Computed values

| Crystal | Space group | Case | observed | Functional | Remark | Cell volume per atom [Å^3/atom] |
|---|---|---|---|---|---|---|
| IrNiSi4 | #166 | +1.6% uniaxial strain along [0001] | - | DFT-LDA | - | 14.0 |
| Mn2RuAuSb2 | #115 | +3% uniaxial strain along [110] | - | rMS-RPBEl | - | 20.2 |
| Na5PO4Te | #129 | - | - | r²SCAN+D4 | - | 18.7 |
| SrLa2Cu3Ag3 | P-62m | -1.6% uniaxial strain along [11-20] | - | DFT (PBEsol) | - | 22.3 |
| Hg2Sn4Se5Te | P3m1 | - | - | r2SCAN meta-GGA | - | 26.8 |
| LaY2O4 | #63 | +0.75% biaxial strain in the (001) plane | - | HISS | - | 14.8 |
| HfSn2PtS8 | #12 | - | - | PET-OMAD-S (machine-learned potential) | - | 22.0 |
| InAl5P2As4 | #156 | at 1 GPa | - | HSE06 hybrid DFT | - | 22.6 |
| Y7Ni2TeSe | #44 | -1% uniaxial strain along [001] | - | r2SCAN meta-GGA | - | 25.5 |
| Fe2Pt5Ni3 | #12 | - | - | DFT (PBEsol) | - | 13.1 |
| Ir3Al3Si | #166 | - | - | r2SCAN meta-GGA | - | 14.7 |
| C20H8Cl4N2 | P21/c | at 1 GPa | C20H8Cl4N2 (P21/c) at ambient pressure: volume 11.88 Å³/atom (150 K, diffraction) | rVV10 | - | 10.9 |
| ordered Ni3Si0.5Ge0.5 | #123 | +2% uniaxial strain along [100] | - | OFR2 | - | 10.7 |
| orthorhombic perovskite lead(II) zirconate | #55 | +1% biaxial strain in the (001) plane | unstrained PbZrO3 (Pbam): volume 14.27 Å³/atom (100 K, diffraction) | HSE06 hybrid DFT | - | 14.5 |
| ordered W0.5Mo0.5S0.5Se1.5 | #6 | -1.6% uniaxial strain along [010] | - | rev-vdW-DF2 | - | 19.7 |
| ordered HgS0.2Se0.2Te0.6 | #160 | - | - | r2SCAN meta-GGA | - | 32.5 |
| CIF3 | Cmc21 | +1.5% biaxial strain in the (010) plane | - | HSE06+D3 | - | 22.0 |
| Rh2CoAl2 | #139 | - | - | HSE06 hybrid DFT | doubtful: the cell isn't fully relaxed | 13.8 |
| NbSe | P-6m2 | - | - | MACE-MPA-0 (machine-learned potential) | - | 17.6 |
| PbHg3TeSe3 | #8 | - | - | PET-OMat-S+D3(BJ) (machine-learned potential) | - | 30.4 |
| Rh2CoNiAl4 | #166 | - | - | r2SCAN meta-GGA | - | 12.5 |
| LiLa2FeO6 | #148 | - | - | LDA+U | not the ground state | 10.6 |
| Ba2Sr2TiGeS8 | #6 | - | - | DFT (PBEsol) | - | 26.0 |
| MgPb3Sn2Se6 | #156 | -2% uniaxial strain along [11-20] | - | DFT-LDA | - | 25.3 |
| ZrTaGaC | P63mc | - | - | DFT (PBEsol) | - | 15.1 |
| V6Cr2Mo3In | Immm | at 3 GPa | - | HSE06 hybrid DFT | - | 13.6 |
| Ni3PdAu4Bi8 | #164 | - | - | DFT (PBEsol) | - | 22.4 |
| rock salt gallium monotelluride | #225 | -0.5% uniaxial strain along [110] | unstrained GaTe (C2/m): volume 29.94 Å³/atom (diffraction) | DFT (PBEsol) | - | 24.3 |
| ordered MgSnTe0.75S0.25Se | #1 | - | - | PET-OMat-S (machine-learned potential) | - | 26.4 |
| La3Au2Ga2 | #12 | - | - | DFT (PBEsol) | - | 25.6 |
| VCr2InB4 | #47 | - | - | DFT (PBEsol) | - | 9.5 |
| Cu3NbSeTe3 | #160 | - | - | MACE-MPA-0+D3(BJ) (machine-learned potential) | - | 24.4 |